Within PBEsol, Tl2Ga2SeTe3 (Fmm2) (+1% biaxial strain in the (100) plane) is found to have an average volume per atom of 29 Å³/atom.

Within TPSS, intermetallic CaBi2Pb (P4/mmm) (+0.5% uniaxial strain along [100]) is found to have an average volume per atom of 31 Å³/atom.

CNNbW (Pmm2) was studied in r²SCAN, where its average volume per atom equals 11 Å³/atom.

Ni2GeSi (Pmc21) (+2.4% biaxial strain in the (001) plane) was studied in PBEsol, where its average volume per atom equals 13 Å³/atom.

Within CHGNet 0.3.0 (machine-learned potential), Co6GeSi5 (Pmm2) (-2.25% uniaxial strain along [001]) (remark: doubtful: it relaxed to a cell whose proportions differ from the given one's by over 8%) is found to have an average volume per atom of 12 Å³/atom.

CGe2Si3 (Imm2) (+4.5% biaxial strain in the (001) plane) was studied in GFN1-xTB (tight binding), where its average volume per atom equals 19 Å³/atom.

Within PBE, Pd2Ge (palladium germanide) (P6_3/mmc) (at 7.5 GPa) is found to have an average volume per atom of 15 Å³/atom.

ordered InSe0.5S0.5 (P-1) was studied in MACE-MPA-0+D3(BJ) (machine-learned potential), where its average volume per atom equals 25 Å³/atom.

Ni2AlSb (nickel aluminum antimonide) (Pmn2_1) was studied in MACE-MPA-0 (machine-learned potential) (remark: doubtful: it relaxed to a cell whose proportions differ from the given one's by over 8%), where its average volume per atom equals 15 Å³/atom.

hcp Pt (P63/mmc) was studied in MACE-MPA-0 (machine-learned potential), where its average volume per atom equals 16 Å³/atom. When Pt (Fm-3m) is measured, the volume is 15.09 Å³/atom (diffraction).

elemental iron (Im-3m) (started as bcc) was studied in MEAM (force field), where its average volume per atom equals 12 Å³/atom. As measured, it has a volume of 11.70 Å³/atom (8 K, diffraction).

Within PET-OMat-S (machine-learned potential), ordered Nb0.5Ta0.5O2 (Cmmm) is found to have an average volume per atom of 12 Å³/atom.

intermetallic Co2AgAu (P-6m2) was studied in PBEsol, where its average volume per atom equals 14 Å³/atom.

Within MACE-MPA-0 (machine-learned potential), molybdenum monosulfide (P6_3/mmc) is found to have an average volume per atom of 15 Å³/atom.

sodium hexafluoroindate (Fm-3m) (at 10 GPa) was studied in LDA, where its average volume per atom equals 13 Å³/atom.

Within PBE, Ge5PbSi4 (I-4m2) (+2% biaxial strain in the (001) plane) is found to have an average volume per atom of 24 Å³/atom.

Within PET-OMAD-S (machine-learned potential), Hf3N8Si3 (R3) is found to have an average volume per atom of 12 Å³/atom.

Within LDA, CdZn3S3Se (Cm) (+1.6% biaxial strain in the (001) plane) is found to have an average volume per atom of 21 Å³/atom.

Within PET-MAD-S 1.6 (machine-learned potential), ordered Sn0.25Si0.75C (P3m1) is found to have an average volume per atom of 12 Å³/atom.

Within WC, PbSnTe2 (lead tin telluride) (P4/mmm) is found to have an average volume per atom of 32 Å³/atom.

Within SevenNet-0 (machine-learned potential), SnGeSi2O8 (Pm) (-1% biaxial strain in the (010) plane) is found to have an average volume per atom of 9 Å³/atom.

Within SevenNet-0 (machine-learned potential), PbSrNb2O6 (lead strontium niobium oxide) (P4/mmm) is found to have an average volume per atom of 14 Å³/atom.

K3InCl6 (potassium indium chloride) (Fm-3m) (at 3 GPa) was studied in r²SCAN, where its average volume per atom equals 29 Å³/atom. Experimentally, K3InCl6 (P21/c) at ambient pressure has a volume of 27.65 Å³/atom (295 K, diffraction).

ordered W0.5Mo0.5Se2 (P-6m2) (-3.6% biaxial strain in the (0001) plane) was studied in LDA, where its average volume per atom equals 18 Å³/atom.

ordered Cd0.5Zn0.5SnO3 (R3) was studied in PET-OMAD-S (machine-learned potential), where its average volume per atom equals 12 Å³/atom.

CuI6K2Sb (Fm-3m) was studied in r²SCAN, where its average volume per atom equals 40 Å³/atom.

Within PET-OMAD-S (machine-learned potential), VWSi4 (vanadium tungsten silicide) (Cmmm) (-1% uniaxial strain along [100]) is found to have an average volume per atom of 13 Å³/atom.

Cs2BaPbBr6 (P4/mmm) was studied in PBE+D3, where its average volume per atom equals 46 Å³/atom.

Heusler Fe2MnSi was studied in MACE-MPA-0 (machine-learned potential), where its average volume per atom equals 11 Å³/atom. As measured, Fe2MnSi (Fm-3m) has a volume of 10.92 Å³/atom (diffraction).

Within BLYP, rock-salt chromium mononitride (Fm-3m) (remark: not the ground state; doubtful) is found to have an average volume per atom of 9 Å³/atom. Measurements on CrN (Fm-3m) find a volume of 8.92 Å³/atom (diffraction).

In3Ga2P5 (I-4m2) was studied in PBE, where its average volume per atom equals 24 Å³/atom.

Within PBEsol, YInN2 (yttrium indium nitride) (P3m1) is found to have an average volume per atom of 13 Å³/atom.